Calculated properties

Formula, Symmetry, Method, Volume [Å³ per atom], measured
phase II caesium nitrate, -, SCAN, 17.3, volume 18.00 Å³/atom (diffraction)
Ni, Fm-3m, revPBE, 11.1, "volume 10.94 Å³/atom (293 K, diffraction)"
spinel FeV2O4, -, DFT-PBE, 10.6, volume 10.79 Å³/atom (diffraction)
LiEuPSe4, Ama2, DFT-PBE, 26.1, -